DFT results

PBE0@PBE run on CdSe, (10-10) surface slab, t ≈ 15 Å, outermost Se atoms replaced with Te finished: calculated smallest direct gap = 1.962 eV
r2SCAN+rVV10 run on C₂Si in No. 156 finished: calculated smallest direct gap = 3.206 eV
HSE03 run on BiSb₇Te₁₂ in No. 160, ultrathin sheet, 2-layer slab finished: calculated smallest direct gap = 0.586 eV
PBE0@PBE run on Sb₂Se₃ in No. 62 finished: calculated smallest direct gap = 1.865 eV; vs observed: smallest direct gap 1.17 eV (orthorhombic, 298 K)
HSE06@PBE run on Ga2PAs in C2/m finished: calculated smallest direct gap = 1.272 eV; vs observed: GaP0.5As0.5 (alloy, F-43m): smallest direct gap 2.04 eV (polycrystal, 1e+17 carriers per cm³, 300 K, electroreflectance)
HSE06@PBE run on Ga5P4Sb in Imm2, (100) surface, 4.0 Å film finished: calculated smallest direct gap = 2.365 eV
PBE0@PBE run on LaYO3 in P3m1, (11-20) surface, 3.8 Å film finished: calculated smallest direct gap = 5.304 eV
HSE06 run on GeC in No. 194, ultrathin sheet, 2-layer slab finished: calculated smallest direct gap = 1.833 eV
PBE0@PBE run on alpha-TeI in P-1, sheet, 1 layer finished: calculated smallest direct gap = 2.207 eV; vs observed: bulk TeI (α, P-1): optical gap 1.0 eV (powder, diffuse reflectance)
HSE06@PBE run on Y₂OTe₂ in No. 187, (11-20) surface plane, 4.0 Å slab finished: calculated smallest direct gap = 1.800 eV
LDA run on K₂HgO₂ in No. 139 finished: calculated smallest direct gap = 2.140 eV
HSE06@PBE run on Na2HCl in R-3m, (11-20) surface, 7.4 Å film finished: calculated smallest direct gap = 4.299 eV
PBE run on WMoS2Se2 in Pm, sheet, 2 layers finished: calculated smallest direct gap = 1.578 eV; vs observed: WMoS2Se2 (alloy, P63/mmc): optical gap 1.74 eV (nanostructure, UV-Vis absorbance)
HSE06@PBE run on Ga₂AlP₂As in No. 156 finished: calculated smallest direct gap = 2.168 eV
vdW-DF2 run on ordered In₀.₅Ga₀.₅N in No. 156, (11-20) surface plane, 6.7 Å slab finished: calculated smallest direct gap = 0.923 eV; vs observed: In0.5Ga0.5N (alloy, wurtzite, P63mc): band gap 1.75 eV (film, 295 K, optical absorption)
HSE06@PBE run on In2AlP2As in P3m1, (11-20) surface, 8.3 Å film finished: calculated smallest direct gap = 2.006 eV
HSE06@PBE run on HInO2 in Pmn21, (100) surface, 6.6 Å film finished: calculated smallest direct gap = 3.386 eV; vs observed: HInO2 (Pmn21): optical gap 3.7 eV (at an unstated temperature, by diffuse reflectance, on a powder)
HSE06@PBE run on LiGaAsI in No. 160, (11-20) surface plane, 8.3 Å slab finished: calculated smallest direct gap = 2.036 eV
HSE06 run on Sc₂O₃ in No. 12, (100) surface plane, 11.3 Å slab finished: calculated smallest direct gap = 5.481 eV; vs observed: bulk Sc2O3 (bixbyite, Ia-3): band gap 6.3 eV
PBE0@PBE run on BiSbTe₃ in No. 160, ultrathin sheet, number of layers: 1 finished: calculated smallest direct gap = 1.937 eV
r2SCAN run on In₂Al₂S₅O in No. 5 finished: calculated smallest direct gap = 1.222 eV
PBE0@PBE run on 24H-CdI₂, ultrathin sheet, 3-layer slab finished: calculated smallest direct gap = 4.142 eV; vs observed: CdI2 (P63mc): smallest direct gap 3.8 eV (at an unstated temperature, by optical reflectivity, on a single crystal)
HSE06@PBE run on In₂GaAs₃, (11-20) surface slab, slab thickness ca. 11 Å, Miller indices {110} referred to the underlying cubic lattice finished: calculated smallest direct gap = 1.154 eV
HSE06 run on ordered Cd₀.₅Hg₀.₅Se in No. 156 finished: calculated smallest direct gap = 0.509 eV
HSE06@PBE run on Hf₂ZrS₆ in No. 12, ultrathin sheet, number of layers: 1 finished: calculated smallest direct gap = 2.278 eV
HSE06@PBE run on zinc-blende AlP, (110) surface plane, 11.7 Å slab finished: calculated smallest direct gap = 2.494 eV; vs observed: bulk AlP (zincblende, F-43m): smallest direct gap 3.62 eV (300 K, excitonic gap, photoluminescence)
HSE06 run on ordered In₀.₄Ga₀.₆As in No. 8 finished: calculated smallest direct gap = 0.805 eV; vs observed: In0.4Ga0.6As (alloy, F-43m): band gap 0.9 eV (polycrystal, direct, n-type, extrapolated to 0 K, optical absorption)
HSE06@PBE run on cubic Rb₂PtI₆, (111) surface plane, 19.3 Å slab finished: calculated smallest direct gap = 1.313 eV; vs observed: bulk Rb2PtI6 (Fm-3m): band gap 1.33 eV (powder)
PBE0 run on ordered In₀.₆Ga₀.₄P₀.₆As₀.₄ in No. 44, (010) surface plane, 8.1 Å slab finished: calculated smallest direct gap = 2.540 eV
PBEsol run on CdZnSe2 in R3m, (11-20) surface, 6.2 Å film finished: calculated smallest direct gap = 1.659 eV; vs observed: bulk CdZnSe2 (alloy, F-43m): band gap 2.1 eV (experimental value quoted from Adachi's 2009 compilation)
PBE0@PBE run on t-HfO₂, (100) surface plane, 8.9 Å slab finished: calculated smallest direct gap = 5.637 eV; vs observed: bulk HfO2 (phase not stated): smallest direct gap 5.9 eV
PBEsol run on HgSe in P3221, (10-10) surface, 8.7 Å film finished: calculated smallest direct gap = 1.145 eV; vs observed: bulk HgSe (F-43m): band gap 0.0 eV (zero-gap material)